Calculated properties

| Crystal | Space group | System | experimental value | Theory | Remark | Result |
|---|---|---|---|---|---|---|
| WLa2O6 (11-20) | R-3 | 6.4 Å film | - | HSE06@PBE | - | electron affinity 2.00 eV |
| stannite Cu2HgSiTe4 | I-42m | - | a = 6.092, c = 11.831 Å (stannite, 300 K) | DFT (PBE) | - | lattice constant a 6.223 Å; lattice constant c 11.94 Å |
| YGa3N4 | P-43m | zinc substituting for yttrium, 1 in 4 | - | rVV10 | - | net spin moment of the cell 0.999 μB; largest spin moment on one atom 0.111 μB |
| Sn2Au3Mn3 | Amm2 | - | - | MACE-MPA-0 (machine-learned potential) | - | formation energy 0.04 eV per atom |
| HfBaO2 (11-20) | R3m | 7.4 Å film | - | DFT (PBE) | - | electron affinity 2.22 eV |
| α-Al (1 1 0) | - | 8.5 Å film | work function 4.3 eV (fcc, (110) face, ultraviolet photoemission) | r2SCAN meta-GGA | - | work function 3.89 eV |
| Sr2HfZrO6 | I4/m | (100) surface, 11.5 Å film | - | PW91 | doubtful: it includes the strain energy of another functional's geometry | surface energy 1.23 J/m² |
| GeBiSbTe4 | - | silicon substituting for antimony in a sheet, 1 in 4 | - | DFT (PBE) | doubtful: it includes the strain energy of another functional's geometry | substitution energy 0.81 eV |
| Al3GaAsSb3 (11-20) | R3m | 10.8 Å film | - | DFT (PBE) | - | electron affinity 4.24 eV |
| HfSiTe (1 0 0) | P4/nmm | 3.7 Å film | - | WC | doubtful: it includes the strain energy of another functional's geometry | surface energy 1.47 J/m² |
| AlGa2In2Sb5 | R3m | cadmium substituting for aluminum, 1 in 4 | - | PET-OMat-S (machine-learned potential) | - | substitution energy 0.39 eV |
| AlGaInYN4 | Cm | - | - | DFT (PBEsol) | - | static dielectric constant 12.1 |